formula & symmetry & case & theory & remark & result & measured \\
\hline
VTiCa₂O₆ & P4/mmm & - & PBEsol & doubtful & Fermi-level density of states 0.271 states/eV per atom; max. atomic spin moment ms 0.339 μ_B & - \\
zinc-blende SiGe & - & - & PBE & - & calculated bandgap 0.58 eV & Si0.5Ge0.5 (alloy, amorphous): optical gap 1.45 eV (film, hydrogenated a-Si,Ge:H, about 50 at.% Ge, glow discharge, Tauc plot) \\
Bi₄SSe₅ & - & ultrathin sheet & PBEsol & - & conduction-band effective mass 0.11 m₀ & - \\
3R-molybdenum disulphide & - & - & non-SCC DFTB+LJ (tight binding) & - & reciprocal of the direction-averaged inverse hole effective mass 0.650 m₀ & MoS2 (2H, P63/mmc): hole mass 0.8 m_e (in the basal plane, 20 K, ARPES) \\
ReMoW₂Se₈ & Pm & -1.2% uniaxial strain along [100] & PBE+D3(BJ) & - & cell parameter a 5.843 angstrom; cell parameter along the b axis 3.262 angstrom; unit cell dimension c 12.74 angstrom; density ρ 8.802 g/cm3; average nearest-neighbor distance ⟨dNN⟩ 2.530 angstrom; shortest Mo–neighbor distance in the first coordination shell 2.487 angstrom & - \\
sodium iridate (Na₂IrO₃) & C2/m & -3% biaxial strain in the (001) plane & PBE & - & calculated bandgap 0.00 eV & unstrained Na2IrO3 (monoclinic layered honeycomb, C2/m): band gap 0.34 eV (single crystal, 130 K, angle-integrated photoemission with in-situ potassium deposition) \\
Sn3Hf3P5N3 & P-6 & on the lattice of Sn3Ge3P5N3 & PBEsol & - & average nearest-neighbor distance ⟨dNN⟩ 2.202 angstrom; average distance from the Hf site to its 2 nearest neighbors 1.988 angstrom & - \\
W₂CSi & R-3m & at 4.5 GPa & r2SCAN & - & cell parameter a 2.883 angstrom; unit cell dimension c 20.66 angstrom; density ρ 13.66 g/cm3; average nearest-neighbor distance ⟨dNN⟩ 2.271 angstrom; shortest Si–neighbor distance in the first coordination shell 2.690 angstrom; maximum first-shell bond length around silicon 2.883 angstrom & - \\
Sn₂LaNaO₆ & Fm-3m & - & r2SCAN0 & - & calculated smallest direct gap 4.758 eV & - \\
Cd₃S₂Se & P3m1 & - & MACE-MPA-0+D3(BJ) (machine-learned potential) & - & mean atomic volume 26.5 Å³ per atom & - \\
TiSSe & P2/m & - & r2SCAN+D3(BJ) & - & density ρ 4.296 g/cm3; average nearest-neighbor distance ⟨dNN⟩ 2.459 angstrom; cell parameter a 5.921 angstrom; cell parameter along the b axis 3.458 angstrom; unit cell dimension c 6.000 angstrom; β (conventional cell) 90.97 degrees & - \\
InAlSb2 & Cm & +1.5% biaxial strain in the (010) plane, other dimensions held & PBEsol & doubtful: the gap is so narrow that the bands may be inverted & reciprocal of the direction-averaged inverse hole effective mass 0.055 m₀ & - \\
W2MoS9 & Cmmm & - & PET-OMAD-S (machine-learned potential) & - & bulk modulus B 74 GPa & - \\
rhombohedral germanium monotelluride & - & +2.25% biaxial strain in the (0001) plane & LDA & - & mean atomic volume 26.0 Å³ per atom & unstrained GeTe (Fm-3m): volume 26.81 Å³/atom (diffraction) \\
ZrHfSr₂O₆ & P4/mmm & - & PBEsol & - & conduction-band effective mass 0.48 m₀ & - \\
TaGe2 & I4/mmm & - & r2SCAN+rVV10 & - & electronic DOS in a window of about ±0.2 eV centered on the Fermi energy 0.259 states/eV per atom; average band velocity magnitude at EF 8.452 10⁵ m/s & - \\
Al₅GaSb₃As₃ & Pm & +1% uniaxial strain along [001] & PET-MAD-S 1.6+D3(BJ) (machine-learned potential) & - & mean atomic volume 25.8 Å³ per atom & - \\
Ge6Si5C & P3m1 & at 10 GPa & PBEsol & - & cell parameter a 3.669 angstrom; unit cell dimension c 18.49 angstrom; density ρ 4.533 g/cm3; average nearest-neighbor distance ⟨dNN⟩ 2.230 angstrom; shortest Si–neighbor distance in the first coordination shell 2.160 angstrom; maximum first-shell bond length around silicon 2.333 angstrom & - \\
vanadium diselenide (VSe₂) & - & ultrathin sheet, +1% biaxial strain in its plane & HSE06 & - & EA 5.42 eV & - \\
NiCoSi₂ & Pmn2₁ & +2% biaxial strain in the (001) plane, other dimensions held & PBEsol & - & electronic DOS in a window of about ±0.2 eV centered on the Fermi energy 0.351 states/eV per atom; strain energy 12.62 meV per atom; average in-plane stress (tensile positive) 8.472 GPa & - \\
NiPdGe₂ & P2₁/c & -1.5% biaxial strain in the (001) plane & SevenNet-0 (machine-learned potential) & - & mean atomic volume 15.0 Å³ per atom & - \\
Fe₂SeTe & P-6m2 & - & MACE-MPA-0 (machine-learned potential) & - & mean atomic volume 17.4 Å³ per atom & - \\
Pb₂Sn₂SSe₃ & Pm & at 2 GPa & rev-vdW-DF2 & - & reciprocal of the direction-averaged inverse hole effective mass 0.200 m₀ & - \\
BiNbK₂O₆ & Fm-3m & - & PBE & - & conduction-band effective mass 0.25 m₀ & - \\